Simulation summary

## NbYO4 (space group P2/c)
MACE-MPA-0 (machine-learned potential) results
cell volume per atom: 12.7 A^3/atom
measured: NbYO4 (C2/c): volume = 12.36 Å³/atom (diffraction)

## NbTa2C3(10-10) surface (space group P-3m1), 5.4 Å thin film
rev-vdW-DF2 results
electronic density of states near the Fermi level (within about 0.2 eV): 0.369 states/eV per atom

## PdSe2 (space group Pa-3), P substituting for Se, 1 in 16
rVV10 results
electronic density of states near the Fermi level (within about 0.4 eV): 0.571 states/eV per atom

## Si3GeSn2 (space group P3m1)
PET-OMAD-S (machine-learned potential) results
elastic constant C44: 25.22 GPa

## Tl2Zr3Mg3 (space group Amm2), Nb at the Zr position (Nb_Zr) (site 1 of 2), Nb doping level: 8.33%
DFT (PBE) results
electronic density of states near the Fermi level (within about 0.4 eV): 0.675 states/eV per atom

## HInO2 (space group Pmn21), (100) surface, 9.9 Å film
DFT (PBEsol) results
surface energy σ: 1.24 J/m²

## M'-type TaYO4(010) surface, 5.4 Å thin film
HSE06@PBE results
calculated lowest direct band-gap energy E_dir: 6.636 eV
measured: bulk TaYO4 (C2/c): band gap = 5.0 eV (transmittance)

## HfSe2, P substituting for Se in a sheet, under -0.8% of biaxial strain in its plane, 12.5% P
DFT (PBEsol) results
WF: 5.95 eV

## VMoS4 (space group P-3m1), neutral vanadium-site vacancy (v_V), calculated in a cell of 48 atoms
PBE+D3(BJ) results
electronic density of states near the Fermi level (within about 0.4 eV): 0.285 states/eV per atom
spin polarization around the Fermi energy: -10.88 %
total spin magnetic moment of the cell: 2.891 Bohr magnetons
largest local magnetic moment (spin contribution): 0.598 Bohr magnetons

## Bi2Sb2S3Te3, two-dimensional crystal
HSE06 hybrid DFT results
remark: doubtful
E_vac − E_VBM: 5.79 eV

## C49 HfSi2(001) surface (space group Cmcm), 5.5 Å thin film
r2SCAN meta-GGA results
remark: doubtful: it includes the strain energy of another functional's geometry
surface energy σ: 1.73 J/m²

## MgCdI4, sheet
PW91 results
electron affinity: 3.96 eV